Calculated properties

| Compound | Symmetry | Case | Theory | Remark | Result | observed |
|---|---|---|---|---|---|---|
| Hf1 Se4 Zr1 | C2/m | - | LDA | - | computed band gap 0.0 eV | - |
| MoSSe | P3m1 | sheet, 1 layer | r2SCAN+D3(BJ) | doubtful | electron affinity 3.8 eV | - |
| Al2 N4 Sc1 Y1 | Pmmm | - | HSEsol | doubtful: it includes the strain energy of another functional's geometry | energy of mixing from YSc3N4 and YAl3N4 in the Pmmm structure 157.6 meV/atom | - |
| BaSrTi2O6 | Imm2 | - | PW91 | doubtful: it includes the strain energy of another functional's geometry | formation energy -3.2 eV/atom | - |
| Hf1 O8 Ti2 Zr1 | P422 | - | PBEsol | - | mean electronic relative permittivity 6.190; long-wavelength refractive index (mean over directions) 2.488; birefringence (extraordinary less ordinary index) 0.145 | - |
| Cd1 Mg3 Te6 Zn2 | P31m | - | TPSS | doubtful: it includes the strain energy of another functional's geometry | energy of mixing from MgZnTe2 and MgCdTe2 in the P3m1 structure -3.485 meV/atom | - |
| Ga2 S2 Se1 | Imm2 | (100) facet, 3.7 Å thick | HSE06@PBE | - | electron affinity 3.3 eV | - |
| Mo1 Se1 Te1 | R3m | two-dimensional (2D) nanosheet, N = 2 layers | LDA | doubtful | electron affinity 5.1 eV | - |
| Si5Ge7N16 | P1 | C substituting for N (site 10 of 16), 1 in 16 | r2SCAN | doubtful: it includes the strain energy of another functional's geometry | substitution energy 3.0 eV | - |
| As5 Ga2 In4 Sb1 | P3m1 | - | PBE | - | bulk modulus 49 GPa | - |
| NbWSe4 | Cm | sheet, 1 layer | PBE+D3(BJ) | - | formation energy -0.6 eV/atom | - |
| lead ferrotantalate (Pb₂FeTaO₆) | Fm-3m | - | PBEsol | not the ground state | magnetic moment 0.5 μB/atom | - |
| brucite-type H₂FeO₂ | - | two-dimensional (2D) nanosheet, N = 2 layers | vdW-DF | - | largest spin moment on one atom 3.654 μB | - |
| CdO | Fm-3m | (110) surface, 20.3 Å film | SevenNet-l3i5 (machine-learned potential) | - | surface energy 1.1 J/m2 | CdO (Fm-3m): mean surface energy = 0.5 J/m² (rough surface enthalpy from heat of dissolution of powder, heat of solution calorimetry) |
| N2 V1 Zr1 | P-3m1 | Ta_Zr center, (0001) biaxial strain ε_∥ = -4.5% (ordered-cell indexing), 1 of 9 sublattice sites | r2SCAN | - | density of states within about 0.4 eV of the Fermi level 0.501 states/eV per atom | - |
| O4 Si1 Sn1 | P-42₁m | (100) facet, 8.9 Å thick | HSE06@PBE | - | electron affinity 5.2 eV | - |
| SnSi3Ge4 | P-43m | B substituting for Si, 1 in 12 | mBJ | - | computed widest gap near the Fermi level 0.635 eV; computed gap between filled and empty levels 0.000 eV | - |
| In1 Pt5 Si1 | P4/mmm | C_Si center, 1-in-4 replacement | LDA | doubtful | density of states within about 0.4 eV of the Fermi level 0.402 states/eV per atom | - |
| clinopyroxene MgGeO3 | C2/c | - | PBE | - | lattice constant a 9.751 Å; lattice constant b 9.083 Å; lattice constant c 5.243 Å; density 4.225 g/cm³; mean distance to the nearest neighbour 1.830 Å; β of the conventional cell 101.1 ° | a = 9.604, b = 8.937, c = 5.16 Å (298 K, X-ray powder diffraction, on the paper's own axes); MgGeO3 (ilmenite, R-3): density = 4.97 g/cm³ |
| HfZrO4 | P-4m2 | - | LDA | - | computed band gap 4.2 eV | - |
| chalcopyrite AISe | - | - | SevenNet-0 (machine-learned potential) | - | volume 29 Å³/atom | volume = 27.00 Å³/atom (diffraction) |
| C1 Mo2 N4 Si1 Ta4 | Imm2 | - | PBE | - | volume 12 Å³/atom | - |
| In1 N5 Sc4 | R-3m | Hf_Sc center (site 1 of 2), 8.33% Hf doping | r2SCAN | - | lattice constant a 3.217 Å; lattice constant c 39.18 Å; mean distance from the doped site to its 6 nearest neighbours 2.225 Å; change in volume per atom -0.086 % | - |
| PbSnSe2 | R-3m | (11-20) surface, 6.4 Å film | revTPSS | - | computed band gap 0.0 eV | - |
| N5 Ti4 Zr1 | Immm | (001) facet, 7.6 Å thick | PBEsol | - | mean distance to the nearest neighbour 2.013 Å; distance between the film's outermost nuclei 6.016 Å; shortest distance between two atoms 1.963 Å | - |
| AlN | F-43m | (110) surface, 6.2 Å film | PBE0@PBE | - | ionization potential 7.1 eV | AlN (P63mc): ionisation energy = 9.5 eV (air-exposed epitaxial film, unchanged after sputter and anneal, synchrotron ARUPS) |
| Bi2Sb2Se3Te3 | Pm | sheet, 1 layer | PBE+D3(BJ) | - | mean distance to the nearest neighbour 2.929 Å; height between the outermost atoms 7.404 Å; lattice constant a 4.170 Å; lattice constant b 7.232 Å | - |
| SnSiGe2 | R3m | (11-20) surface, 6.3 Å film, hydrogen-capped | LDA | doubtful: it includes the strain energy of another functional's geometry | surface energy relative to the bulk and H2 molecules 0.097 J/m² | - |
| N4 Nb3 Ta1 | Pmm2 | Nb_Ta (q = 0) center, 32 atoms per supercell | r2SCAN | - | mean outward shift of the defect site's first shell of neighbours 0.014 Å; largest shift of a host atom 0.016 Å | - |
| L12 Pd3Sn | Pm-3m | Sb substituting for Sn, 1 in 8 | r2SCAN | - | lattice constant a 4.008 Å; mean distance from the doped site to its 12 nearest neighbours 2.833 Å; change in volume per atom -0.034 % | - |
| Ge3 Si2 Sn1 | P3m1 | (11-20) facet, H-terminated 4.1 Å slab | revPBE | - | computed band gap 2.2 eV | - |
| As1 Ga1 La6 | P4/mmm | - | PBE | - | lattice constant a 4.908 Å; lattice constant c 9.800 Å | - |